Compound, Space group, Case, experiment, Functional, Remark, Result
In3P2As, "Pmn21, orthorhombic", "(100) face, 10.5 Å film", -, r2SCAN+D4+SOC, -, calculated Eg^dir 1.290 eV
GeBiTe3, P-31m, "sheet, 1 layer", -, HSE06+D3(BJ), -, calculated Eg^dir 2.027 eV; harmonic mean of the directional hole effective masses 0.630 m₀
SrPtTeO6, "P312, trigonal", "(11-20) face, 5.2 Å film", -, HSE06, -, calculated Eg^dir 1.608 eV
Hg2Zn2STe3, "Cm, monoclinic", "(010) face, 8.7 Å film", -, HSE12, -, calculated Eg^dir 2.189 eV
PbF3 (lead fluoride), "Fm-3m, cubic", -, -, LDA, -, calculated Eg^dir 2.873 eV
RbGeO6I, P312, "(11-20) surface, 5.1 Å film", -, LDA, -, calculated Eg^dir 1.510 eV
SnPtSe4 (tin platinum selenide), "C2/m, monoclinic", "isolated sheet, 3 layers", -, optB88-vdW, -, calculated Eg^dir 0.688 eV
Sn3Ge2S2Se8, "Cm, monoclinic", "isolated sheet, 1 layer", -, sX-LDA, -, calculated Eg^dir 0.772 eV
Te, P212121, -, Te (P3121): band gap = 0.33 eV, HISS+SOC, -, calculated Eg^dir 0.953 eV
Ga2Al3AsSb4, "Cm, monoclinic", "(010) face, 4.3 Å film", -, sX-LDA, -, calculated Eg^dir 1.796 eV
Sc2Se (scandium selenide), "Pnma, orthorhombic", "(100) face, 3.6 Å film", -, HSE06, doubtful, calculated Eg^dir 0.352 eV
wurtzite aluminum phosphide, -, "(11-20) face, 3.9 Å film", bulk AlP (F-43m): smallest direct gap = 3.62 eV (experimental value from Madelung's handbook), HSE06@PBE, -, calculated Eg^dir 3.289 eV